We ran MACE-MPA-0 (machine-learned potential) on MgNbFeCo (P4/nmm, No. 129) ((1,1) superlattice) and found that its Hill-averaged shear modulus GH is 82.26 GPa, its Young's modulus E in the Hill approximation is 211.9 GPa, its Hill-averaged Poisson ratio is 0.288, its aggregate compressional wave velocity VP is 6.315 km/s, its transverse sound velocity vt of the polycrystalline aggregate is 3.446 km/s and its Debye temperature ΘD from the average sound velocity is 475.9 K.

When Fe6RuIr (P-3m1, No. 164) ((2,2) superlattice) is calculated with SevenNet-0 (machine-learned potential), the Hill-averaged shear modulus GH is 39.20 GPa, the Young's modulus E in the Hill approximation is 108.0 GPa, the Hill-averaged Poisson ratio is 0.377, the aggregate compressional wave velocity VP is 4.272 km/s, the transverse sound velocity vt of the polycrystalline aggregate is 1.898 km/s and the Debye temperature ΘD from the average sound velocity is 278.6 K.

We ran PET-OMat-S (machine-learned potential) on CoNiPdInSb (Pmc21, No. 26) ((2,2) superlattice) and found that its Hill-averaged shear modulus GH is 44.73 GPa, its Young's modulus E in the Hill approximation is 119.8 GPa, its Hill-averaged Poisson ratio is 0.339, its aggregate compressional wave velocity VP is 4.490 km/s, its transverse sound velocity vt of the polycrystalline aggregate is 2.216 km/s and its Debye temperature ΘD from the average sound velocity is 289.2 K.

We ran PET-OMat-S (machine-learned potential) on BaCoRhAs2 (I-4m2, No. 119) and found that its Hill-averaged shear modulus GH is 25.84 GPa, its Young's modulus E in the Hill approximation is 68.05 GPa, its elastic stiffness c11 is 110.2 GPa, its elastic stiffness c12 is 18.60 GPa, its elastic stiffness c13 is 54.57 GPa and its elastic stiffness c33 is 82.30 GPa.

When LaAlTeSe (Pm, No. 6) ((3,3) superlattice) is calculated with r²SCAN, the Hill-averaged shear modulus GH is 33.48 GPa, the Young's modulus E in the Hill approximation is 83.24 GPa, the Hill-averaged Poisson ratio is 0.243, the aggregate compressional wave velocity VP is 4.193 km/s, the transverse sound velocity vt of the polycrystalline aggregate is 2.442 km/s and the Debye temperature ΘD from the average sound velocity is 267.1 K.

When MgZrNi4 (F-43m, No. 216) is calculated with PET-OMat-S (machine-learned potential), the Hill-averaged shear modulus GH is 76.13 GPa, the Young's modulus E in the Hill approximation is 195.4 GPa, the elastic stiffness c11 is 228.2 GPa, the elastic stiffness c12 is 111.6 GPa, the elastic stiffness c44 is 91.00 GPa and the frequency of the highest optical mode at Γ in the computed cell is 351.4 1/cm.

We ran SevenNet-l3i5 (machine-learned potential) on Pt2AuIn (I4/mmm, No. 139) and found that its Hill-averaged shear modulus GH is 30.99 GPa, its Young's modulus E in the Hill approximation is 87.86 GPa, its elastic stiffness c11 is 201.9 GPa, its elastic stiffness c12 is 153.9 GPa, its elastic stiffness c13 is 167.6 GPa and its elastic stiffness c33 is 226.5 GPa.

We ran PET-MAD-S 1.6 (machine-learned potential) on V4AlInC2 (P-6m2, No. 187) ((1,1) superlattice) and found that its Hill-averaged shear modulus GH is 107.6 GPa, its Young's modulus E in the Hill approximation is 259.3 GPa, its frequency of the highest optical mode at Γ in the computed cell is 677.6 1/cm, its Hill-averaged Poisson ratio is 0.205, its aggregate compressional wave velocity VP is 6.898 km/s and its transverse sound velocity vt of the polycrystalline aggregate is 4.202 km/s.

When Fe3Pd2Pt2Ni (I4mm, No. 107) ((1,1) superlattice) is calculated with GGA-PBEsol, the Hill-averaged shear modulus GH is 97.98 GPa, the Young's modulus E in the Hill approximation is 255.4 GPa, the Hill-averaged Poisson ratio is 0.303, the aggregate compressional wave velocity VP is 5.159 km/s, the transverse sound velocity vt of the polycrystalline aggregate is 2.740 km/s and the Debye temperature ΘD from the average sound velocity is 385.8 K.

When SrMg2SnGe (P4/mmm, No. 123) ((2,2) superlattice) is calculated with PET-OMat-S (machine-learned potential), the Hill-averaged shear modulus GH is 21.86 GPa, the Young's modulus E in the Hill approximation is 55.43 GPa, the Hill-averaged Poisson ratio is 0.268, the aggregate compressional wave velocity VP is 4.075 km/s, the transverse sound velocity vt of the polycrystalline aggregate is 2.295 km/s and the Debye temperature ΘD from the average sound velocity is 255.9 K.

We ran PET-OMat-S (machine-learned potential) on Ba4GeP (P4/mmm) and found that its Hill-averaged shear modulus GH is 5.23 GPa, its Young's modulus E in the Hill approximation is 14.63 GPa, its elastic stiffness c11 is 31.84 GPa, its elastic stiffness c12 is 28.00 GPa, its elastic stiffness c13 is 11.90 GPa and its elastic stiffness c33 is 48.21 GPa.

We ran PET-OMAD-S (machine-learned potential) on Nb6TeS (P-3, No. 147) ((3,3) superlattice) and found that its Hill-averaged shear modulus GH is 74.79 GPa, its Young's modulus E in the Hill approximation is 195.2 GPa, its Hill-averaged Poisson ratio is 0.305, its aggregate compressional wave velocity VP is 5.499 km/s, its transverse sound velocity vt of the polycrystalline aggregate is 2.913 km/s and its Debye temperature ΘD from the average sound velocity is 377.8 K.

When TaTiW2 (Pmmm, No. 47) ((3,3) superlattice) is calculated with PET-MAD-S 1.6 (machine-learned potential), the Hill-averaged shear modulus GH is 37.94 GPa, the Young's modulus E in the Hill approximation is 106.8 GPa, the Hill-averaged Poisson ratio is 0.408, the aggregate compressional wave velocity VP is 4.021 km/s, the transverse sound velocity vt of the polycrystalline aggregate is 1.588 km/s and the Debye temperature ΘD from the average sound velocity is 210.6 K.

When Nb2Mo5W5 (P2/m) (1 + 1 superlattice) is calculated with PET-OMat-S (machine-learned potential), the Hill-averaged shear modulus GH is 112.9 GPa, the Young's modulus E in the Hill approximation is 295.3 GPa, the Hill-averaged Poisson ratio is 0.308, the aggregate compressional wave velocity VP is 5.501 km/s, the transverse sound velocity vt of the polycrystalline aggregate is 2.898 km/s and the Debye temperature ΘD from the average sound velocity is 380.4 K.

We ran PET-OMAD-S (machine-learned potential) on MgZn3Hg2Te2Se4 (Cm, No. 8) and found that its Hill-averaged shear modulus GH is 16.92 GPa, its Young's modulus E in the Hill approximation is 45.60 GPa, its frequency of the highest optical mode at Γ in the computed cell is 305.1 1/cm, its Hill-averaged Poisson ratio is 0.347, its aggregate compressional wave velocity VP is 3.433 km/s and its transverse sound velocity vt of the polycrystalline aggregate is 1.660 km/s.

We ran MACE-MPA-0 (machine-learned potential) on Ba2Sr3Pd (Immm) and found that its Hill-averaged shear modulus GH is 7.61 GPa, its Young's modulus E in the Hill approximation is 19.35 GPa, its Hill-averaged Poisson ratio is 0.272, its aggregate compressional wave velocity VP is 2.612 km/s, its transverse sound velocity vt of the polycrystalline aggregate is 1.462 km/s and its Debye temperature ΘD from the average sound velocity is 131.4 K.

We ran EAM (force field) on Pd2Pt2CoNi (P21/m, No. 11) ((2,2) superlattice) and found that its Hill-averaged shear modulus GH is 63.96 GPa, its Young's modulus E in the Hill approximation is 175.3 GPa, its Hill-averaged Poisson ratio is 0.371, its aggregate compressional wave velocity VP is 4.589 km/s, its transverse sound velocity vt of the polycrystalline aggregate is 2.081 km/s and its Debye temperature ΘD from the average sound velocity is 293.3 K.

We ran PET-OMat-S (machine-learned potential) on YZrNi2Al (Imm2, No. 44) and found that its Hill-averaged shear modulus GH is 27.59 GPa, its Young's modulus E in the Hill approximation is 76.22 GPa, its frequency of the highest optical mode at Γ in the computed cell is 323.2 1/cm, its Hill-averaged Poisson ratio is 0.382, its aggregate compressional wave velocity VP is 4.828 km/s and its transverse sound velocity vt of the polycrystalline aggregate is 2.113 km/s.

We ran PET-OMAD-S (machine-learned potential) on CuAuAgIn (P21/m, No. 11) ((2,2) superlattice) and found that its Hill-averaged shear modulus GH is 28.39 GPa, its Young's modulus E in the Hill approximation is 78.46 GPa, its Hill-averaged Poisson ratio is 0.382, its aggregate compressional wave velocity VP is 3.495 km/s, its transverse sound velocity vt of the polycrystalline aggregate is 1.528 km/s and its Debye temperature ΘD from the average sound velocity is 201.8 K.

When Mo6AlPt (Pm-3, No. 200) ((1,1) superlattice) is calculated with EAM (force field), the Hill-averaged shear modulus GH is 103.4 GPa, the Young's modulus E in the Hill approximation is 269.9 GPa, the frequency of the highest optical mode at Γ in the computed cell is 332.5 1/cm, the Hill-averaged Poisson ratio is 0.305, the aggregate compressional wave velocity VP is 6.014 km/s and the transverse sound velocity vt of the polycrystalline aggregate is 3.183 km/s.

We ran PET-OMat-S (machine-learned potential) on TiCrMn (I4mm) and found that its Hill-averaged shear modulus GH is 93.55 GPa, its Young's modulus E in the Hill approximation is 239.4 GPa, its elastic stiffness c11 is 335.8 GPa, its elastic stiffness c12 is 105.5 GPa, its elastic stiffness c13 is 114.5 GPa and its elastic stiffness c33 is 288.5 GPa.

We ran SevenNet-0 (machine-learned potential) on Zr2V2GeSi (P4mm, No. 99) and found that its Hill-averaged shear modulus GH is 39.47 GPa, its Young's modulus E in the Hill approximation is 109.6 GPa, its elastic stiffness c11 is 179.4 GPa, its elastic stiffness c12 is 157.8 GPa, its elastic stiffness c13 is 139.2 GPa and its elastic stiffness c33 is 249.4 GPa.

We ran PET-OMat-S+D3(BJ) (machine-learned potential) on CuAgP2N4 (I-4) (1 + 1 superlattice) and found that its Hill-averaged shear modulus GH is 76.98 GPa, its Young's modulus E in the Hill approximation is 203.6 GPa, its frequency of the highest optical mode at Γ in the computed cell is 1026 1/cm, its Hill-averaged Poisson ratio is 0.323, its aggregate compressional wave velocity VP is 7.090 km/s and its transverse sound velocity vt of the polycrystalline aggregate is 3.628 km/s.

We ran PET-OMat-S (machine-learned potential) on Cr2Ga (I4/mmm, No. 139) and found that its Hill-averaged shear modulus GH is 86.38 GPa, its Young's modulus E in the Hill approximation is 212.6 GPa, its elastic stiffness c11 is 230.5 GPa, its elastic stiffness c12 is 88.49 GPa, its elastic stiffness c13 is 87.33 GPa and its elastic stiffness c33 is 198.1 GPa.

We ran PET-MAD-S 1.6 (machine-learned potential) on VMoGe4 (Cmme) (2 + 2 superlattice) and found that its Hill-averaged shear modulus GH is 132.5 GPa, its Young's modulus E in the Hill approximation is 306.4 GPa, its Hill-averaged Poisson ratio is 0.156, its aggregate compressional wave velocity VP is 6.277 km/s, its transverse sound velocity vt of the polycrystalline aggregate is 4.007 km/s and its Debye temperature ΘD from the average sound velocity is 535.6 K.

We ran r²SCAN on wurtzite indium phosphide (P63mc, No. 186) and found that its Hill-averaged shear modulus GH is 34.24 GPa, its Young's modulus E in the Hill approximation is 87.91 GPa, its elastic stiffness c11 is 117.0 GPa, its elastic stiffness c12 is 48.70 GPa, its elastic stiffness c13 is 35.49 GPa and its elastic stiffness c33 is 136.1 GPa. Experimentally, InP (F-43m) has a shear modulus of 34.3 GPa (isotropic average of measured elastic constants) and a Young's modulus of 86 GPa.

When CuPdSn (I4/mmm) is calculated with MACE-MPA-0 (machine-learned potential), the Hill-averaged shear modulus GH is 29.73 GPa, the Young's modulus E in the Hill approximation is 81.44 GPa, the elastic stiffness c11 is 128.5 GPa, the elastic stiffness c12 is 89.90 GPa, the elastic stiffness c13 is 90.61 GPa and the elastic stiffness c33 is 139.1 GPa.

When Be4CoAl (F-43m, No. 216) is calculated with PET-OMat-S (machine-learned potential), the Hill-averaged shear modulus GH is 145.7 GPa, the Young's modulus E in the Hill approximation is 328.5 GPa, the elastic stiffness c11 is 351.1 GPa, the elastic stiffness c12 is 44.93 GPa, the elastic stiffness c44 is 140.9 GPa and the Hill-averaged Poisson ratio is 0.128.

We ran SevenNet-l3i5 (machine-learned potential) on Sr2SiGeO6 (P4/mmm, No. 123) ((1,1) superlattice) and found that its Hill-averaged shear modulus GH is 115.5 GPa, its Young's modulus E in the Hill approximation is 285.9 GPa, its Hill-averaged Poisson ratio is 0.238, its aggregate compressional wave velocity VP is 7.654 km/s, its transverse sound velocity vt of the polycrystalline aggregate is 4.488 km/s and its Debye temperature ΘD from the average sound velocity is 670.7 K.

When Sc2Zr3Ti3P4 (Pmn21, No. 31) ((2,2) superlattice) is calculated with PET-OMAD-S (machine-learned potential), the Hill-averaged shear modulus GH is 73.62 GPa, the Young's modulus E in the Hill approximation is 185.4 GPa, the Hill-averaged Poisson ratio is 0.260, the aggregate compressional wave velocity VP is 6.565 km/s, the transverse sound velocity vt of the polycrystalline aggregate is 3.741 km/s and the Debye temperature ΘD from the average sound velocity is 485.2 K.

We ran MACE-MPA-0 (machine-learned potential) on ZrV2Mn (P4/mmm) and found that its Hill-averaged shear modulus GH is 43.29 GPa, its Young's modulus E in the Hill approximation is 119.3 GPa, its elastic stiffness c11 is 260.5 GPa, its elastic stiffness c12 is 103.5 GPa, its elastic stiffness c13 is 125.5 GPa and its elastic stiffness c33 is 242.8 GPa.

When IrSnS (P21/c, No. 14) is calculated with PET-OMat-S (machine-learned potential), the Hill-averaged shear modulus GH is 79.90 GPa, the Young's modulus E in the Hill approximation is 198.6 GPa, the frequency of the highest optical mode at Γ in the computed cell is 407.4 1/cm, the Hill-averaged Poisson ratio is 0.243, the aggregate compressional wave velocity VP is 4.884 km/s and the transverse sound velocity vt of the polycrystalline aggregate is 2.845 km/s.